Calculated properties

At the PBEsol level, In₄AlPAs₄ in Cm (biaxial ε_∥ = -1%, (010) plane) shows a theoretical smallest direct gap of 0.243 eV.

According to HSE06@PBE, YGaN₂ in P4̄m2 (+0.75% uniaxial deformation along [001]) has a theoretical smallest direct gap of 2.789 eV.

At the GW (G0W0 from PBEsol) level, rock-salt magnesium telluride (-1% uniaxial deformation along [111]) shows a theoretical smallest direct gap of 3.164 eV. In experiments on unstrained MgTe (F-43m), the band gap is 3.6 eV.

According to mBJ, Ga₂AlP₂Sb in P3m1 (using the Ga₂AlP₂As cell parameters) has a theoretical smallest direct gap of 0.738 eV.

At the r²SCAN+rVV10 level, dolomite (CaMgC₂O₆) (biaxial ε_∥ = -2.4%, (0001) plane) shows a theoretical smallest direct gap of 6.103 eV.

According to PBEsol, HZO in P4̄m2 has a theoretical smallest direct gap of 4.265 eV.

According to HSE06, ScInAl₂N₄ in I4̄ (+2.4% uniaxial deformation along [001]) has a theoretical smallest direct gap of 3.949 eV.

At the GW (G0W0 from PBE) level, CaSc₂Si₂ in P4mm shows a theoretical smallest direct gap of 1.014 eV.

According to HSE06@PBE, Cd₃HgTe₄ in Cm (biaxial ε_∥ = +1%, (100) plane) has a theoretical smallest direct gap of 0.894 eV. Experimentally, Cd0.75Hg0.25Te (alloy, F-43m) has an optical gap of 1.15 eV (film, electrodeposited as x = 0.72, annealed at 300 C with Hg loss, optical absorption).

At the HSE06@PBE level, In₂Al₃NP₄ in Cm shows a theoretical smallest direct gap of 1.487 eV.

According to PBEsol, Al₅P₄As in I4̄ (uniaxial [001] strain of +2.4%, laterally clamped) has a theoretical smallest direct gap of 1.748 eV.

At the r²SCAN0 level, Al2PAs in R3m shows a theoretical smallest direct gap of 3.915 eV.

At the PBEsol level, Pb2SnHfO6 in P4/mmm shows a theoretical smallest direct gap of 2.390 eV.

According to HSE06, a 2D slab of titanium dibromide (uniaxial strain of +1.2% parallel to the shortest primitive vector) has a theoretical smallest direct gap of 0.859 eV.

At the GW (G0W0 from PBE) level, VCoSi in F4̄3m (biaxial ε_∥ = +1%, (001) plane) shows a theoretical smallest direct gap of 1.607 eV.

At the PBE+D3(BJ) level, wurtzite GaN in P63mc shows a theoretical smallest direct gap of 1.863 eV. Experimentally, it has a band gap of 3.4 eV (wurtzite, at Γ).

At the HSEsol level, a 2D slab of WMo₃O₁₂ shows a theoretical smallest direct gap of 1.916 eV.

At the HSE06@PBE level, Ga2AlAs3 in Imm2 shows a theoretical smallest direct gap of 1.698 eV.

At the HSE06@PBE level, MgCd₅Se₆ in P3m1 shows a theoretical smallest direct gap of 1.654 eV.

At the LDA (VWN)+SOC level, TiGe in F4̄3m shows a theoretical smallest direct gap of 0.166 eV.

According to PBE, a 2D slab of tungsten ditelluride has a theoretical smallest direct gap of 1.204 eV.

According to B3LYP, epsilon-cobalt monosilicide has a theoretical smallest direct gap of 0.592 eV.

According to PBE, GeBi₂Te₄ in R3̄m ((0001) biaxial strain, ε_∥ = -3%, ε_⊥ = 0) has a theoretical smallest direct gap of 0.560 eV. Measurements on unstrained GeBi2Te4 (R-3m) find a band gap of 0.18 eV.

According to GW (G0W0 from PBE), zinc-blende indium phosphide in F4̄3m (biaxial ε_∥ = +2%, (001) plane) has a theoretical smallest direct gap of 0.642 eV. Experiment gives unstrained InP (F-43m) a band gap of 1.34 eV (298 K).

At the vdW-DF-cx level, Al₂BN₃ in P3m1 (under 6 GPa pressure) shows a theoretical smallest direct gap of 4.925 eV.

At the PBE0 level, Ta₂VNbO₁₀ in Amm2 (under 15 GPa pressure) shows a theoretical smallest direct gap of 4.132 eV.

At the LDA level, MgZnO₂ in R3m (under 6 GPa pressure) shows a theoretical smallest direct gap of 1.852 eV. In the lab, MgZnO2 (alloy, P63mc) shows a band gap of 4.5 eV (film).

At the HSE06 level, BiPb₂TaO₆ in Pmm2 shows a theoretical smallest direct gap of 2.628 eV.

According to HSE06@PBE, Li₂BiNbO₆ in R3̄ has a theoretical smallest direct gap of 2.984 eV.

According to GW (G0W0 from PBE), ZrSnSe₄ in P3̄m1 has a theoretical smallest direct gap of 1.589 eV.

At the PBEsol level, InGaAl₂O₆ in Cm ((010) biaxial strain, ε_∥ = -3%, ε_⊥ = 0) shows a theoretical smallest direct gap of 3.372 eV.

According to GW (G0W0 from PBEsol), GeSiC₂ in P6₃mc (using the TiSiC₂ cell parameters) has a theoretical smallest direct gap of 3.959 eV.